Calculated properties

Calculations on chalcopyrite ZnSnP2 with B3LYP yield a calculated minimum direct band gap of 1.62 eV. As measured, it has a band gap of 1.66 eV (298 K, direct).
Calculations on Ba2CoWO6 (space group Fm-3m) with HSE06 hybrid DFT yield a calculated minimum direct band gap of 3.53 eV.
With vdW-DF3-opt2, we obtain for orthorhombic SrZrO3 (space group Pnma) a calculated minimum direct band gap of 3.80 eV.
With vdW-DF2, we obtain for Ba6BiB3S12 (space group P21/c) a calculated minimum direct band gap of 2.48 eV.
Calculations on zinc blende MgS (r2SCAN-optimized structure) with DD-RSH-CAM yield a calculated minimum direct band gap of 5.60 eV.
With G0W0@r2SCAN, plus r2SCAN's shift by spin-orbit coupling, we obtain for Pb2Nb2O3(SeO3)4 (space group C2/c) (r2SCAN-optimized structure) a calculated minimum direct band gap of 4.62 eV.
With r2SCAN meta-GGA, we obtain for Ba5In4Te4S7 (space group Imm2) a calculated minimum direct band gap of 1.67 eV. Experiment gives it a band gap of 2.13 eV (optical absorption edge).
Calculations on Zn2MoO4(SeO3) (space group P21) (r2SCAN-optimized structure) with G0W0@r2SCAN, plus r2SCAN's shift by spin-orbit coupling yield a calculated minimum direct band gap of 6.25 eV.
Calculations on perovskite KMgF3 (space group Pm-3m) with HSE06+D3 yield a calculated minimum direct band gap of 10.05 eV.
With HSE06, corrected for spin-orbit coupling, we obtain for layered Cs3Sb2I9 a calculated minimum direct band gap of 1.87 eV.
Calculations on ZnCo2O4 (space group Fd-3m) with AM05 yield a calculated minimum direct band gap of 0.64 eV. Experimentally, ZnCo2O4 (Fd-3m) has an optical gap of 2.26 eV (film, optical transmission).
With HLE17, we obtain for Ag5SbS4 (space group Cmc21) (r2SCAN-optimized structure) a calculated minimum direct band gap of 1.42 eV. When Ag5SbS4 (Cmc21) is measured, the band gap is 1.62 eV (stephanite, powder, diffuse reflectance spectroscopy).
With HSE06+D3, we obtain for Bi3(TeO6)(BO3) (space group P63) a calculated minimum direct band gap of 4.16 eV.
Calculations on spinel CdCr2Se4 with HSE06+D3 (remark: D3 may have made this false) yield a calculated minimum direct band gap of 1.52 eV. When it is measured, the band gap is 1.16 eV (20 K).
With PBE0, we obtain for cubic perovskite TlMnCl3 (space group Pm-3m) a calculated minimum direct band gap of 5.91 eV.
Calculations on rock salt KBr (space group Fm-3m) (at the r2SCAN+rVV10 geometry) with G0W0@PBE yield a calculated minimum direct band gap of 7.26 eV. Experimentally, it has a band gap of 7.4 eV.